Relaxed structures from a DFT study of vanadium (V, which isn't a vacancy) on Al's site in AlSb (F-43m)

They can include metastable forms and reference structures, such as a clean host or a free molecule. Learned potentials proposed many of the starting structures, and made any amorphous part.

A periodic cell (Al26Sb27V, charge +2), relaxed in r2SCAN+rVV10:
54
Lattice="9.2372 0 -9.2372 0 9.2372 -9.2372 9.2372 9.2372 0" pbc="T T T"
Sb 10.689 10.714 -17.033
Sb 13.846 13.848 -16.915
Sb 16.925 16.944 -16.92
Sb 13.855 10.815 -13.857
Sb 10.796 13.848 -13.866
Sb 13.854 16.909 -13.854
Sb 10.781 7.71 -13.841
Sb 7.708 10.774 -13.837
Sb 16.917 13.85 -13.845
Al 6.176 6.173 -12.298
Al 9.244 9.236 -12.299
Al 12.302 12.309 -12.301
Sb 10.776 4.643 -10.776
Sb 7.702 7.714 -10.768
Sb 13.845 7.709 -10.78
Sb 4.64 10.776 -10.769
Sb 10.772 10.778 -10.767
Sb 7.708 13.848 -10.768
Sb 13.865 13.85 -10.796
Sb 10.796 16.942 -10.78
Sb 17.005 10.741 -10.697
Al 6.139 3.107 -9.185
Al 3.116 6.134 -9.187
Al 9.236 6.176 -9.239
Al 6.174 9.239 -9.227
Al 12.301 9.233 -9.242
Al 9.234 12.3 -9.235
V 9.226 18.384 -9.248
Sb 7.701 4.643 -7.699
Sb 4.634 7.71 -7.691
Sb 10.768 7.709 -7.704
Sb 7.707 10.774 -7.694
Sb 13.835 10.772 -7.706
Sb 10.765 13.845 -7.706
Al 3.078 3.09 -6.158
Al 12.299 6.171 -6.175
Al 9.235 9.231 -6.168
Al 6.174 12.31 -6.171
Al 6.125 0.06 -6.123
Al 9.194 3.103 -6.143
Al 0.044 6.136 -6.122
Al 6.148 6.158 -6.14
Al 3.094 9.225 -6.142
Sb 4.617 4.607 -4.622
Sb 7.695 7.709 -4.627
Sb 10.768 10.775 -4.636
Al 3.112 0.061 -3.11
Al 0.046 3.105 -3.093
Al 6.16 3.096 -3.081
Al 9.201 6.137 -3.111
Al 3.096 6.158 -3.093
Al 6.143 9.227 -3.093
Al 3.097 3.106 -0.048
Al 6.127 6.137 -0.041

A periodic cell (Al26Sb27V, charge +2, atomic moments summing to 1.9 μB), relaxed in r2SCAN+rVV10:
54
Lattice="9.2372 0 -9.2372 0 9.2372 -9.2372 9.2372 9.2372 0" pbc="T T T"
Sb 10.749 10.757 -16.965
Sb 13.845 13.828 -16.938
Sb 16.9 16.906 -16.898
Al 9.238 6.16 -15.381
Al 12.306 9.282 -15.407
Al 15.399 12.33 -15.399
Sb 10.779 7.701 -13.865
Sb 7.694 10.77 -13.856
Sb 13.848 10.779 -13.863
Sb 10.777 13.828 -13.867
Sb 13.857 16.917 -13.854
Sb 16.937 13.831 -13.848
Al 9.243 3.086 -12.308
Al 6.158 6.159 -12.316
Al 12.316 6.193 -12.314
Al 9.231 9.254 -12.319
Al 15.395 9.285 -12.316
Al 12.313 12.33 -12.311
Sb 10.779 4.624 -10.783
Sb 7.688 7.686 -10.778
Sb 13.87 7.696 -10.777
Sb 4.623 10.786 -10.791
Sb 10.775 10.757 -10.771
Sb 16.947 10.772 -10.761
Sb 7.701 13.847 -10.778
Sb 13.863 13.832 -10.77
Sb 10.818 16.905 -10.806
Al 6.168 3.088 -9.225
Al 12.301 3.087 -9.243
Al 3.096 6.159 -9.229
Al 9.235 6.176 -9.238
Al 15.384 6.156 -9.233
Al 6.146 9.261 -9.244
Al 12.329 9.257 -9.228
Al 9.239 12.333 -9.234
V 9.225 18.392 -9.249
Sb 7.697 4.622 -7.689
Sb 4.617 7.697 -7.689
Sb 10.782 7.684 -7.695
Sb 7.702 10.756 -7.699
Sb 13.854 10.779 -7.681
Sb 10.778 13.848 -7.692
Al 9.236 3.084 -6.168
Al 6.165 6.189 -6.152
Al 12.318 6.164 -6.157
Al 6.144 0.009 -6.143
Al 3.077 3.099 -6.148
Al 9.244 9.253 -6.148
Sb 4.616 4.633 -4.619
Sb 7.701 7.694 -4.6
Sb 10.785 10.767 -4.612
Al 3.098 0.009 -3.088
Al 6.162 3.108 -3.089
Al 9.247 6.158 -3.088

A periodic cell (Al26Sb27V, charge -2, atomic moments summing to 2.8 μB), relaxed in r2SCAN+rVV10:
54
Lattice="9.2372 0 -9.2372 0 9.2372 -9.2372 9.2372 9.2372 0" pbc="T T T"
Al 12.302 12.316 -18.426
Al 15.422 15.403 -18.435
Sb 16.979 16.931 -16.971
Sb 10.804 10.793 -16.903
Sb 13.856 13.865 -16.937
Al 12.303 9.264 -15.405
Al 9.285 12.318 -15.408
Al 15.376 12.32 -15.377
Al 12.327 15.388 -15.387
Al 18.435 15.395 -15.414
Al 15.431 18.432 -15.43
Sb 10.774 7.687 -13.876
Sb 7.7 10.783 -13.878
Sb 13.855 10.756 -13.856
Sb 10.78 13.864 -13.858
Sb 13.855 16.959 -13.856
Sb 16.931 13.862 -13.849
Al 12.31 6.165 -12.308
Al 9.24 9.236 -12.334
Al 15.409 9.264 -12.306
Al 6.165 12.301 -12.308
Al 12.335 12.32 -12.334
Al 18.427 12.312 -12.302
Al 9.278 15.4 -12.294
Al 15.385 15.391 -12.324
Al 12.28 18.431 -12.282
Sb 10.776 4.606 -10.778
Sb 7.69 7.706 -10.78
Sb 13.877 7.689 -10.775
Sb 4.594 10.782 -10.774
Sb 10.785 10.778 -10.786
Sb 16.915 10.781 -10.803
Sb 7.696 13.865 -10.78
Sb 13.86 13.863 -10.775
Sb 10.736 16.931 -10.736
Al 15.412 12.311 -9.286
Al 12.293 15.398 -9.274
V 9.243 0.07 -9.232
Al 9.236 6.152 -9.238
Al 6.137 9.237 -9.232
Al 12.334 9.235 -9.241
Al 9.238 12.321 -9.236
Sb 7.695 4.606 -7.698
Sb 4.597 7.688 -7.698
Sb 10.78 7.701 -7.692
Sb 7.688 10.779 -7.689
Sb 13.878 10.782 -7.701
Sb 10.783 13.862 -7.69
Al 6.162 6.161 -6.162
Al 12.316 12.303 -6.159
Al 9.233 9.236 -6.139
Sb 4.62 4.614 -4.611
Sb 7.699 7.687 -4.599
Sb 10.774 10.783 -4.598

A periodic cell (Al26Sb27V, charge -1, atomic moments summing to 2.4 μB), relaxed in r2SCAN+rVV10:
54
Lattice="9.2372 0 -9.2372 0 9.2372 -9.2372 9.2372 9.2372 0" pbc="T T T"
Al 15.405 15.409 -18.456
Al 12.327 12.311 -18.447
Sb 16.954 16.956 -16.975
Sb 13.863 13.865 -16.939
Sb 10.869 10.802 -16.839
Al 9.263 12.311 -15.381
Al 15.393 12.323 -15.392
Al 12.322 15.387 -15.391
Al 18.442 15.412 -15.413
Al 15.409 18.451 -15.415
Sb 10.769 7.688 -13.857
Sb 7.69 10.776 -13.862
Sb 16.943 13.856 -13.854
Sb 13.855 16.945 -13.857
Sb 13.863 10.787 -13.848
Sb 10.775 13.864 -13.849
Al 12.299 6.148 -12.309
Al 9.234 9.236 -12.317
Al 12.32 12.322 -12.318
Al 18.443 12.292 -12.31
Al 9.258 15.407 -12.308
Al 15.39 15.387 -12.322
Al 12.297 18.451 -12.302
Sb 10.771 4.592 -10.774
Sb 7.693 7.691 -10.773
Sb 13.851 7.685 -10.783
Sb 16.891 10.739 -10.821
Sb 4.61 10.777 -10.782
Sb 10.774 10.785 -10.774
Sb 7.691 13.87 -10.785
Sb 13.858 13.855 -10.77
Sb 10.739 16.953 -10.759
Al 15.402 12.291 -9.267
Al 12.299 15.41 -9.268
V 9.277 0.114 -9.202
Al 9.237 6.142 -9.237
Al 6.151 9.238 -9.234
Al 12.322 9.235 -9.238
Al 9.234 12.335 -9.24
Sb 7.701 4.591 -7.702
Sb 4.614 7.686 -7.702
Sb 10.776 7.691 -7.697
Sb 7.699 10.786 -7.7
Sb 13.858 10.781 -7.693
Sb 10.776 13.872 -7.697
Al 6.167 6.148 -6.173
Al 9.235 9.236 -6.152
Al 12.311 12.322 -6.162
Al 3.114 9.231 -6.12
Sb 4.616 4.627 -4.62
Sb 7.694 7.684 -4.621
Sb 10.78 10.781 -4.615
Al 6.157 3.078 -3.079
Al 6.136 9.234 -3.102

A periodic cell (Al26Sb27V, charge +1, atomic moments summing to 1.4 μB), relaxed in r2SCAN+rVV10:
54
Lattice="9.2372 0 -9.2372 0 9.2372 -9.2372 9.2372 9.2372 0" pbc="T T T"
Sb 10.748 10.756 -16.965
Sb 13.84 13.834 -16.937
Sb 16.906 16.908 -16.905
Al 9.239 6.153 -15.38
Al 12.31 9.273 -15.403
Al 15.397 12.326 -15.398
Al 12.322 15.399 -15.389
Sb 10.78 7.704 -13.863
Sb 7.698 10.781 -13.858
Sb 13.852 10.787 -13.86
Sb 10.778 13.835 -13.869
Sb 16.937 13.838 -13.845
Sb 13.86 16.932 -13.849
Al 9.241 3.083 -12.305
Al 6.159 6.156 -12.316
Al 12.317 6.181 -12.315
Al 9.232 9.247 -12.32
Al 15.395 9.276 -12.314
Al 12.314 12.325 -12.311
Sb 10.78 4.627 -10.78
Sb 7.687 7.697 -10.778
Sb 13.866 7.701 -10.779
Sb 4.622 10.789 -10.787
Sb 10.779 10.762 -10.773
Sb 16.951 10.772 -10.757
Sb 13.867 13.838 -10.772
Sb 7.704 13.856 -10.774
Sb 10.81 16.907 -10.801
Al 6.167 3.082 -9.226
Al 12.301 3.079 -9.242
Al 3.096 6.15 -9.231
Al 9.236 6.172 -9.238
Al 15.38 6.151 -9.234
Al 12.328 9.248 -9.23
Al 6.147 9.253 -9.241
Al 9.238 12.32 -9.235
V 9.226 18.395 -9.248
Sb 7.697 4.627 -7.693
Sb 4.615 7.701 -7.691
Sb 10.786 7.691 -7.693
Sb 7.698 10.763 -7.695
Sb 13.853 10.785 -7.686
Sb 10.774 13.852 -7.695
Al 3.075 3.094 -6.151
Al 9.238 3.082 -6.171
Al 6.163 6.18 -6.153
Al 9.243 9.244 -6.151
Al 6.149 0.01 -6.148
Sb 4.619 4.632 -4.617
Sb 7.697 7.703 -4.605
Sb 10.776 10.778 -4.614
Al 3.089 0.011 -3.085
Al 6.166 3.101 -3.083
Al 9.244 6.153 -3.093

A periodic cell (Al26Sb27V, charge -1, atomic moments summing to 2.5 μB), relaxed in r2SCAN+rVV10 with forces of up to 0.23 eV/Å left:
54
Lattice="9.2372 0 -9.2372 0 9.2372 -9.2372 9.2372 9.2372 0" pbc="T T T"
Al 12.21 12.207 -18.421
Al 15.365 15.365 -18.284
Sb 10.52 10.559 -17.201
Sb 16.986 16.999 -16.982
Sb 13.781 13.767 -16.92
Al 12.205 9.335 -15.515
Al 9.297 12.206 -15.508
Al 9.225 6.192 -15.395
Al 6.185 9.236 -15.396
Al 15.404 12.326 -15.367
Al 12.333 15.386 -15.38
Sb 10.803 7.735 -13.857
Sb 13.816 10.764 -13.904
Sb 10.794 13.767 -13.934
Sb 7.716 10.811 -13.843
Sb 16.956 13.856 -13.829
Sb 13.872 16.935 -13.843
Al 9.248 3.067 -12.259
Al 6.177 6.161 -12.301
Al 12.362 6.221 -12.291
Al 3.083 9.236 -12.292
Al 9.25 9.252 -12.312
Al 15.456 9.478 -12.26
Al 12.35 12.325 -12.315
Al 6.192 12.373 -12.289
Al 9.436 15.369 -12.348
Sb 10.823 4.649 -10.758
Sb 7.718 7.711 -10.763
Sb 4.639 10.811 -10.763
Sb 10.8 10.79 -10.763
Sb 13.886 13.855 -10.761
Sb 13.967 7.745 -10.73
Sb 7.748 13.952 -10.734
Sb 10.734 17.005 -10.723
Sb 17.151 10.711 -10.564
Al 3.083 6.192 -9.253
Al 6.218 3.066 -9.231
Al 9.256 6.163 -9.223
Al 6.17 9.252 -9.23
Al 12.363 9.273 -9.195
Al 9.282 12.347 -9.198
Sb 7.721 4.647 -7.657
Sb 4.625 7.735 -7.679
Sb 10.799 7.712 -7.681
Sb 7.719 10.79 -7.679
Sb 13.883 10.822 -7.658
Sb 10.81 13.897 -7.669
Al 3.114 3.132 -6.128
Al 6.192 6.222 -6.119
Al 9.286 9.274 -6.115
Sb 4.656 4.675 -4.59
Sb 10.822 10.824 -4.593
Sb 7.752 7.747 -4.512
V 7.873 7.839 -1.368

A periodic cell (Al63Sb64V, atomic moments summing to 1.9 μB), relaxed in r2SCAN+rVV10:
128
Lattice="-12.3163 0 12.3163 0 12.3163 12.3163 -12.3163 12.3163 0" pbc="T T T"
Al -3.081 3.07 0.01
Al -6.152 6.155 0.004
Al -6.163 3.086 3.084
Al -9.237 6.166 3.081
Al -9.238 12.312 3.073
Sb -4.62 4.628 4.618
Sb -7.697 7.707 4.618
Sb -10.782 10.779 4.614
Sb -13.862 13.863 4.614
Al -6.159 0 6.157
Al -9.235 3.085 6.158
Al -3.082 3.086 6.157
Al -12.315 6.155 6.165
Al -6.157 6.168 6.159
Al -9.24 9.244 6.155
Al -12.321 12.322 6.152
Al -6.162 12.315 6.153
Al -9.24 15.393 6.152
Sb -7.697 4.628 7.696
Sb -10.778 7.705 7.697
Sb -4.618 7.707 7.699
Sb -13.858 10.781 7.691
Sb -7.701 10.782 7.698
Sb -16.937 13.859 7.693
Sb -10.782 13.861 7.693
Sb -13.858 16.942 7.695
Al -12.313 3.077 9.244
Al -6.155 3.087 9.231
Al -15.392 6.153 9.243
Al -9.236 6.168 9.235
Al -3.078 6.166 9.238
Al -18.467 9.234 9.234
Al -12.32 9.244 9.234
Al -6.158 9.245 9.239
Al -15.393 12.323 9.231
Al -9.241 12.325 9.235
Al -3.083 12.317 9.237
Al -12.316 15.403 9.234
Al -6.156 15.393 9.24
Sb -10.773 4.626 10.774
Sb -13.856 7.703 10.776
Sb -7.699 7.705 10.778
Sb -16.93 10.781 10.768
Sb -10.78 10.785 10.773
Sb -4.621 10.782 10.784
Sb -20.007 13.856 10.765
Sb -13.856 13.864 10.772
Sb -7.702 13.861 10.779
Sb -16.935 16.942 10.773
Sb -10.777 16.941 10.775
Sb -13.853 20.018 10.778
Al -9.238 3.072 12.305
Al -12.32 6.159 12.314
Al -6.164 6.156 12.313
Al -21.538 9.226 12.312
Al -15.395 9.244 12.314
Al -9.244 9.241 12.314
Al -18.468 12.32 12.309
Al -12.318 12.325 12.314
Al -6.168 12.317 12.321
Al -15.393 15.404 12.313
Al -9.24 15.402 12.317
Al -12.313 18.479 12.318
Al -15.406 21.543 12.32
V -12.316 24.601 12.315
Sb -20.008 10.781 13.847
Sb -23.097 13.848 13.847
Sb -16.93 13.861 13.849
Sb -20.02 16.929 13.848
Sb -13.862 4.625 13.857
Sb -16.933 7.705 13.854
Sb -10.782 7.7 13.852
Sb -13.857 10.786 13.854
Sb -7.709 10.778 13.858
Sb -10.78 13.864 13.856
Sb -4.631 13.853 13.865
Sb -13.855 16.942 13.855
Sb -7.7 16.94 13.857
Sb -16.945 20.007 13.861
Sb -10.774 20.02 13.856
Sb -13.87 23.076 13.871
Al -12.32 3.078 15.387
Al -15.397 6.167 15.397
Al -9.244 6.153 15.386
Al -18.474 9.244 15.394
Al -12.317 9.244 15.392
Al -6.168 9.237 15.393
Al -15.393 12.326 15.396
Al -9.242 12.322 15.398
Al -3.09 12.313 15.405
Al -18.477 15.393 15.388
Al -12.317 15.403 15.397
Al -15.401 18.47 15.398
Al -12.322 21.54 15.407
Sb -13.854 7.705 16.934
Sb -16.931 10.782 16.933
Sb -10.781 10.782 16.936
Sb -20.017 13.854 16.927
Sb -13.852 13.863 16.938
Sb -7.699 13.858 16.937
Sb -23.098 16.931 16.928
Sb -16.941 16.928 16.935
Sb -10.775 16.942 16.936
Sb -20.02 20.006 16.928
Sb -13.865 20.004 16.946
Sb -16.944 23.085 16.939
Al -12.317 6.157 18.468
Al -15.392 9.244 18.477
Al -9.236 9.238 18.465
Al -12.315 12.322 18.48
Al -15.396 15.396 18.477
Al -18.478 18.471 18.471
Al -15.401 21.551 18.48
Sb -13.851 10.779 20.019
Sb -16.941 13.854 20.008
Sb -10.772 13.863 20.017
Sb -20.011 16.926 20.009
Sb -13.853 16.93 20.02
Sb -23.084 20.007 20.003
Sb -16.933 20.001 20.015
Sb -20.007 23.084 20.008
Al -21.548 18.469 21.548
Al -24.625 21.542 21.544
Al -21.544 24.629 21.542
Sb -13.854 13.848 23.1
Sb -16.93 16.928 23.099
Sb -20.002 20.004 23.086
Sb -23.076 23.076 23.08

A periodic cell (Al63Sb64V, charge -1, atomic moments summing to 2.4 μB), relaxed in r2SCAN+rVV10:
128
Lattice="-12.3163 0 12.3163 0 12.3163 12.3163 -12.3163 12.3163 0" pbc="T T T"
Al -3.068 6.134 3.07
Al -6.157 9.227 3.071
Al -9.188 12.31 3.13
Sb -4.621 4.609 4.614
Sb -7.702 7.693 4.615
Sb -10.78 10.766 4.617
Sb -13.854 13.85 4.613
Al -6.163 6.15 6.154
Al -15.393 9.244 6.157
Al -9.247 9.228 6.16
Al -3.076 9.225 6.15
Al -12.313 12.315 6.154
Al -6.157 12.305 6.16
Al -15.392 15.388 6.152
Al -9.23 15.399 6.171
Sb -7.701 4.607 7.695
Sb -10.778 7.682 7.706
Sb -4.624 7.691 7.692
Sb -13.851 10.779 7.703
Sb -7.701 10.764 7.698
Sb -16.935 13.852 7.692
Sb -10.777 13.852 7.7
Sb -13.862 16.937 7.692
Al -9.247 6.133 9.247
Al -3.079 6.16 9.238
Al -18.475 9.244 9.237
Al -12.317 9.23 9.239
Al -6.166 9.224 9.241
Al -15.394 12.319 9.241
Al -9.236 12.311 9.238
Al -3.116 12.311 9.197
Al -18.478 15.385 9.238
Al -12.315 15.403 9.234
Al -6.16 15.394 9.235
Sb -10.786 4.589 10.784
Sb -13.854 7.686 10.778
Sb -7.704 7.68 10.777
Sb -16.932 10.778 10.783
Sb -10.775 10.768 10.779
Sb -4.622 10.764 10.767
Sb -20.019 13.851 10.778
Sb -13.852 13.864 10.78
Sb -7.696 13.851 10.778
Sb -16.937 16.933 10.772
Sb -10.777 16.946 10.774
Sb -13.861 20.023 10.769
Al -12.312 6.145 12.32
Al -15.394 9.23 12.315
Al -9.232 9.229 12.319
Al -18.482 12.314 12.321
Al -12.316 12.313 12.315
Al -6.148 12.312 12.312
Al -21.531 15.401 12.344
Al -15.397 15.401 12.32
Al -9.237 15.4 12.309
Al -18.464 18.477 12.321
Al -12.319 18.491 12.312
Al -15.385 21.569 12.331
V -12.263 0.157 12.368
Sb -13.847 4.589 13.847
Sb -16.934 20.021 13.849
Sb -13.836 23.121 13.801
Sb -16.926 7.683 13.856
Sb -10.773 7.692 13.86
Sb -20.018 10.765 13.857
Sb -13.852 10.768 13.856
Sb -7.695 10.776 13.853
Sb -4.608 13.85 13.851
Sb -16.936 13.854 13.855
Sb -10.778 13.861 13.851
Sb -19.993 16.95 13.864
Sb -13.857 16.947 13.855
Sb -7.7 16.938 13.853
Sb -10.779 20.028 13.853
Sb -22.974 13.908 13.976
Al -12.313 9.231 15.4
Al -15.396 12.312 15.394
Al -9.24 12.315 15.39
Al -24.605 15.402 15.42
Al -18.464 15.4 15.403
Al -12.322 15.399 15.392
Al -6.155 15.389 15.382
Al -21.543 18.477 15.404
Al -15.394 18.491 15.396
Al -9.247 18.48 15.386
Al -18.466 21.558 15.396
Al -12.347 21.583 15.366
Al -15.375 24.603 15.374
Sb -13.853 7.681 16.93
Sb -16.934 10.765 16.93
Sb -10.778 10.779 16.936
Sb -13.853 13.85 16.933
Sb -7.701 13.859 16.924
Sb -16.927 16.948 16.936
Sb -10.777 16.935 16.931
Sb -20.007 20.025 16.939
Sb -13.847 20.028 16.932
Sb -16.933 23.104 16.937
Sb -19.985 13.864 16.964
Sb -23.082 16.95 16.955
Al -9.232 9.245 18.478
Al -12.32 12.312 18.484
Al -6.163 12.319 18.468
Al -15.397 15.393 18.468
Al -9.246 15.386 18.474
Al -24.623 18.479 18.485
Al -18.47 18.483 18.48
Al -12.321 18.477 18.467
Sb -13.863 10.762 20.009
Sb -16.957 13.857 19.99
Sb -10.779 13.851 20.023
Sb -20.012 16.948 20.024
Sb -13.853 16.936 20
Sb -23.094 20.025 20.012
Sb -16.928 20.021 20.02
Sb -20.011 23.106 20.015
Al -12.354 15.373 21.558
Al -21.552 18.492 21.555
Al -15.397 18.464 21.552
Al -24.614 21.568 21.563
Al -21.574 24.604 21.575
Sb -13.912 13.813 23.032
Sb -16.942 16.933 23.099
Sb -20.013 20.028 23.101
Sb -23.146 23.12 23.113
Al -15.385 15.369 24.596
Al -18.478 18.477 24.627
Al -21.582 21.582 24.602

A periodic cell (Al26Sb27V, atomic moments summing to 1.9 μB), relaxed in r2SCAN+rVV10:
54
Lattice="9.2372 0 -9.2372 0 9.2372 -9.2372 9.2372 9.2372 0" pbc="T T T"
Sb 10.747 10.767 -16.967
Sb 13.846 13.854 -16.935
Sb 16.909 16.916 -16.905
Al 9.246 6.155 -15.378
Al 12.308 9.268 -15.404
Sb 10.788 7.709 -13.856
Sb 13.854 10.793 -13.865
Sb 10.778 13.847 -13.863
Sb 13.86 16.947 -13.86
Sb 7.71 10.783 -13.847
Sb 16.937 13.851 -13.849
Al 9.239 3.081 -12.308
Al 6.158 6.159 -12.316
Al 9.234 9.224 -12.311
Al 15.397 9.271 -12.316
Al 6.168 12.318 -12.308
Al 12.312 12.31 -12.314
Sb 10.783 4.626 -10.78
Sb 7.693 7.69 -10.769
Sb 13.862 7.71 -10.786
Sb 4.624 10.786 -10.769
Sb 10.776 10.764 -10.775
Sb 16.955 10.778 -10.755
Sb 13.862 13.847 -10.779
Sb 7.705 13.864 -10.771
Sb 10.806 16.915 -10.803
Al 6.164 3.08 -9.233
Al 12.307 3.078 -9.233
Al 9.232 6.146 -9.235
Al 3.093 6.15 -9.231
Al 15.382 6.154 -9.242
Al 6.152 9.228 -9.236
Al 12.313 9.223 -9.234
Al 9.236 12.307 -9.24
V 9.227 18.389 -9.246
Sb 7.688 4.624 -7.685
Sb 4.613 7.703 -7.686
Sb 10.767 7.69 -7.697
Sb 7.691 10.772 -7.702
Sb 13.846 10.781 -7.707
Sb 10.767 13.86 -7.706
Al 6.156 0.031 -6.153
Al 9.243 3.076 -6.167
Al 12.314 6.16 -6.157
Al 9.232 9.232 -6.16
Al 6.161 12.32 -6.163
Al 12.307 12.318 -6.166
Al 6.149 6.159 -6.145
Sb 4.615 4.603 -4.615
Sb 7.689 7.708 -4.613
Sb 10.767 10.782 -4.625
Al 3.087 0.027 -3.086
Al 3.087 6.161 -3.082
Al 9.237 6.152 -3.095

A periodic cell (Al26Sb27V, charge -1, net moment 3 μB), relaxed in HSE06:
54
Lattice="9.2372 0 -9.2372 0 9.2372 -9.2372 9.2372 9.2372 0" pbc="T T T"
Al 15.405 15.411 -18.453
Al 12.33 12.315 -18.442
Sb 16.941 16.948 -16.96
Sb 13.866 13.867 -16.937
Sb 10.881 10.82 -16.827
Al 9.269 12.314 -15.379
Al 15.393 12.318 -15.391
Al 12.318 15.39 -15.393
Al 18.44 15.415 -15.413
Al 15.407 18.445 -15.412
Sb 10.773 7.69 -13.856
Sb 7.692 10.777 -13.865
Sb 13.86 10.777 -13.852
Sb 16.94 13.862 -13.859
Sb 13.857 16.939 -13.856
Sb 10.776 13.866 -13.846
Al 12.301 6.145 -12.307
Al 9.235 9.237 -12.322
Al 6.16 12.312 -12.313
Al 12.32 12.316 -12.318
Al 18.435 12.295 -12.315
Al 9.261 15.411 -12.308
Al 15.393 15.389 -12.317
Al 12.301 18.445 -12.305
Sb 10.769 4.588 -10.774
Sb 7.7 7.696 -10.774
Sb 13.851 7.691 -10.781
Sb 4.608 10.777 -10.78
Sb 10.774 10.778 -10.776
Sb 16.879 10.758 -10.833
Sb 7.694 13.87 -10.781
Sb 13.852 13.859 -10.77
Sb 10.754 16.946 -10.77
Al 15.397 12.294 -9.275
Al 12.3 15.414 -9.268
V 9.276 0.116 -9.202
Al 9.236 6.139 -9.236
Al 6.151 9.236 -9.238
Al 12.321 9.236 -9.237
Al 9.235 12.328 -9.238
Sb 7.7 4.587 -7.702
Sb 4.617 7.69 -7.698
Sb 10.773 7.696 -7.701
Sb 7.697 10.778 -7.699
Sb 13.862 10.778 -7.696
Sb 10.774 13.875 -7.699
Al 6.167 6.145 -6.171
Al 9.237 9.236 -6.153
Al 12.306 12.314 -6.167
Al 3.11 9.232 -6.123
Sb 4.615 4.616 -4.621
Sb 7.694 7.692 -4.622
Sb 10.777 10.778 -4.611
Al 6.137 9.237 -3.1

A periodic cell (Al26Sb27V, charge -2, net moment 4 μB), relaxed in HSE06:
54
Lattice="9.2372 0 -9.2372 0 9.2372 -9.2372 9.2372 9.2372 0" pbc="T T T"
Al 12.299 12.312 -18.425
Al 15.422 15.404 -18.425
Sb 16.968 16.928 -16.96
Sb 10.809 10.799 -16.9
Sb 13.854 13.857 -16.94
Al 12.3 9.268 -15.407
Al 9.286 12.312 -15.411
Al 15.378 12.317 -15.379
Al 12.325 15.386 -15.387
Al 18.428 15.4 -15.415
Al 15.43 18.423 -15.427
Sb 10.773 7.688 -13.877
Sb 7.698 10.783 -13.878
Sb 13.855 10.755 -13.857
Sb 10.774 13.856 -13.858
Sb 16.937 13.857 -13.852
Sb 13.855 16.958 -13.856
Al 12.311 6.167 -12.307
Al 9.24 9.237 -12.336
Al 15.41 9.27 -12.303
Al 6.163 12.304 -12.308
Al 12.332 12.316 -12.333
Al 18.426 12.311 -12.301
Al 9.287 15.403 -12.292
Al 15.386 15.388 -12.324
Al 12.283 18.423 -12.283
Sb 10.775 4.61 -10.777
Sb 7.695 7.704 -10.779
Sb 13.882 7.69 -10.772
Sb 4.594 10.781 -10.775
Sb 10.78 10.778 -10.78
Sb 16.907 10.795 -10.809
Sb 7.696 13.869 -10.779
Sb 13.858 13.857 -10.772
Sb 10.748 16.929 -10.746
Al 15.412 12.309 -9.287
Al 12.293 15.401 -9.283
V 9.239 0.073 -9.235
Al 9.235 6.151 -9.236
Al 6.137 9.235 -9.232
Al 12.337 9.236 -9.24
Al 9.238 12.326 -9.236
Sb 7.696 4.607 -7.696
Sb 4.593 7.689 -7.699
Sb 10.78 7.703 -7.696
Sb 7.693 10.778 -7.693
Sb 13.881 10.781 -7.697
Sb 10.781 13.866 -7.691
Al 6.166 6.169 -6.164
Al 12.313 12.302 -6.161
Al 9.234 9.235 -6.138
Sb 4.62 4.62 -4.618
Sb 7.702 7.689 -4.593
Sb 10.775 10.78 -4.595

A periodic cell (Al26Sb27V, charge +2), relaxed in HSE06:
54
Lattice="9.2372 0 -9.2372 0 9.2372 -9.2372 9.2372 9.2372 0" pbc="T T T"
Sb 10.689 10.715 -17.033
Sb 13.847 13.846 -16.926
Sb 16.919 16.946 -16.917
Sb 13.853 10.799 -13.856
Sb 10.784 13.846 -13.866
Sb 13.855 16.922 -13.856
Sb 10.78 7.712 -13.84
Sb 7.711 10.776 -13.827
Sb 16.927 13.85 -13.845
Al 6.171 6.167 -12.302
Al 9.244 9.234 -12.294
Al 12.308 12.313 -12.308
Sb 10.772 4.648 -10.772
Sb 7.7 7.702 -10.774
Sb 13.842 7.711 -10.779
Sb 4.651 10.777 -10.764
Sb 10.78 10.783 -10.778
Sb 7.706 13.841 -10.769
Sb 13.864 13.848 -10.783
Sb 10.801 16.947 -10.785
Sb 17.007 10.74 -10.696
Al 6.143 3.099 -9.171
Al 3.111 6.137 -9.176
Al 9.237 6.18 -9.236
Al 6.18 9.234 -9.228
Al 12.295 9.232 -9.244
Al 9.237 12.297 -9.237
V 9.226 18.384 -9.247
Sb 7.704 4.646 -7.7
Sb 4.635 7.712 -7.692
Sb 10.777 7.701 -7.697
Sb 7.695 10.785 -7.694
Sb 13.823 10.773 -7.707
Sb 10.769 13.839 -7.703
Al 3.081 3.091 -6.152
Al 12.305 6.163 -6.17
Al 9.229 9.232 -6.178
Al 6.166 12.312 -6.163
Al 6.126 0.082 -6.124
Al 9.184 3.094 -6.149
Al 0.055 6.138 -6.125
Al 6.152 6.161 -6.145
Al 3.087 9.218 -6.149
Sb 4.619 4.622 -4.619
Sb 7.698 7.709 -4.627
Sb 10.765 10.772 -4.646
Al 3.114 0.082 -3.108
Al 0.059 3.098 -3.09
Al 6.157 3.095 -3.083
Al 9.192 6.136 -3.105
Al 3.09 6.16 -3.089
Al 6.148 9.22 -3.089
Al 3.091 3.098 -0.06
Al 6.129 6.137 -0.052
